Calculated properties

Task: estimate the HSE06 result for ScBi$_{3}$Ru$_{2}$O$_{9}$ (space group C2/m, monoclinic) (at 20 GPa).
Answer: V/N 11.7 A^3/atom

Q: What does SevenNet-l3i5 (machine-learned potential) give for SrSnO3 (space group Imma) (+1% biaxial strain in the (100) plane)?
A: The V/N is 14.0 A^3/atom.
Experimentally, unstrained SrSnO3 (Pnma) has a volume of 13.13 Å³/atom (diffraction).

Task: estimate the r²SCAN result for Mg$_{2}$ZnHgSe$_{4}$ (space group Cm, monoclinic).
Answer: V/N 26.1 A^3/atom

Q: What does PBEsol give for HfTaTi$_{2}$O$_{8}$ (space group C2/m, monoclinic) ((001) biaxial strain, ε = +3%)?
A: The V/N is 11.5 A^3/atom.

Task: estimate the r²SCAN result for MnCo3 (space group P4/mmm).
Answer: V/N 11.5 A^3/atom

Q: What does r²SCAN give for Mg$_{3}$CdSnO$_{6}$ (space group R3m, rhombohedral)?
A: The V/N is 13.3 A^3/atom.

Task: estimate the r²SCAN result for Nb$_{4}$GaC$_{2}$As (space group P$\bar{6}$m2, hexagonal) (at 3 GPa).
Answer: V/N 14.2 A^3/atom

Q: What does HSE06 give for KHBr$_{2}$ (space group I4/mcm, tetragonal)?
A: The V/N is 28.9 A^3/atom.

Q: What does SevenNet-0 (machine-learned potential) give for HfZr$_{2}$C$_{2}$ (space group Immm, orthorhombic)?
A: The V/N is 15.7 A^3/atom.

Task: estimate the r²SCAN result for Sc$_{2}$GeS (space group P3m1, trigonal).
Answer: V/N 19.6 A^3/atom

Task: estimate the r²SCAN result for IrSbP (space group P2$_{1}$/c, monoclinic).
Answer: V/N 18.7 A^3/atom

Task: estimate the PET-OMat-S (machine-learned potential) result for CoCu$_{3}$Ni$_{4}$ (space group P4/mmm, tetragonal).
Answer: V/N 11.1 A^3/atom